Simulation summary

PbBi6O4(PO4)4 (space group P-1); r2SCAN; volume 14 Å³ per atom [lab value: volume 13.73 Å³/atom (diffraction)]
ScTaFe2 (space group Fm-3m), (311) surface; r2SCAN; work function 3.5 eV
Ca2ErTaO6 (space group Pc); r²SCAN, of the electrons alone, at long wavelengths; birefringence 0.053; refractive index 1.988
LiNbO3-type magnesium titanate, (11-26) face; r2SCAN (remark: may be polar); surface energy 1.7 J/m²
Mg10Cd4SnTe16 (space group Pma2); r²SCAN+rVV10; calculated band gap 1.4 eV
Li3La3RuPd2 (space group P-62m), H in an interstitial position (H_i); BEEF-vdW; binding energy of one added H atom 0.48 eV; volume that one added H atom takes up 3.3 Å³; change of the cell's net moment with one H atom added 0.00 μB
YMgSiO4F (space group C2/c); r²SCAN+U, at the ground state's structure; estimated depth of Ce³⁺'s 5d level below the conduction band 0.90 eV
Li2MnW3O12 (space group P2/c); r²SCAN+U; volume 11 Å³ per atom
ZrNiGe (space group Pnma); HSE06; calculated band gap 0.0 eV
Nb3Te2Br4 (space group C2/m), (100) face; r²SCAN+D4; surface energy 0.1 J/m²
Ti25WO53 (space group C2); r²SCAN+U; net magnetic moment 0.0 μB per atom
PbCdBr4 (space group I41/a); a hybrid's calculation of manganese's light (HSE06 ΔSCF on r²SCAN+U's structure, scaled to measurement); energy of Mn²⁺'s emission 2.28 eV
Zr2N2Se (space group I4/mmm); HSE06; formation energy -1.6 eV per atom
Y6Zr3NbSn6 (space group P312); r2SCAN (remark: the magnetic order is undecided); net magnetic moment 0.0 μB per atom
Zn(SH)2 (space group Fdd2); r2SCAN; volume 17 Å³ per atom
Ca2Cu2Ga (space group Immm), (310) face; r2SCAN; surface energy 0.9 J/m²
CaLa2Ga6 (space group P6/mmm), (30-32) face; r2SCAN; work function 3.6 eV
La3Bi5O8I4Br4 (space group Cmm2), Pb on the Bi site (PbBi); the study of a defect (r²SCAN+rVV10, against HSE06's band edges, with one trapped carrier's self-interaction removed); defect's formation energy in mid-gap, under the growth that favours it 0.27 eV
cesium hexafluorobismuthate (CsBiF6) (space group R-3); G0W0@r²SCAN (with r²SCAN's spin-orbit coupling added); calculated least direct gap by G0W0 with spin-orbit coupling 7.69 eV; calculated excess of the least direct gap over the band gap by G0W0 with spin-orbit coupling 0.17 eV
potassium bismuthate (KBiO3) (space group R-3c); HSE06; calculated least direct gap 2.85 eV; density 5.76 g/cm³
InSn2Te2Br (space group P21/m); r²SCAN+rVV10; volume 32 Å³ per atom
copper monosulfide (CuS) (space group R-3m), (0001) face; r2SCAN; work function 3.9 eV
YSnTe3 (space group R3m), (0001) face; r2SCAN; surface energy 0.1 J/m²
KTiON (space group P4/nmm); r2SCAN; shear modulus 35 GPa; Young's modulus 92 GPa
CuGe3Se4 (space group R-3m); r²SCAN+rVV10; volume 23 Å³ per atom
NbRuSi2 (space group Pnma); r2SCAN; calculated band gap 0.0 eV
Zn2SbI (space group I-42d), H in an interstitial position (H_i); the study of a defect (r²SCAN+rVV10, against HSE06's band edges); defect's formation energy in mid-gap, under the growth that favours it 1.56 eV
AgNb2O6 (space group P21/c); HSE06; calculated band gap 2.0 eV
Ni2AlSi (space group P63/mmc); r2SCAN; net magnetic moment 0.0 μB per atom
ScFeGa5 (space group P4/mmm), H in an interstitial position (H_i); r2SCAN; binding energy of one added H atom -0.61 eV; volume that one added H atom takes up 1.0 Å³; change of the cell's net moment with one H atom added 0.47 μB
FePd3Cd (space group Cmmm); r2SCAN; formation energy -0.3 eV per atom
GeTa2O6 (space group Cc); r²SCAN+rVV10; shear modulus 74 GPa; Young's modulus 189 GPa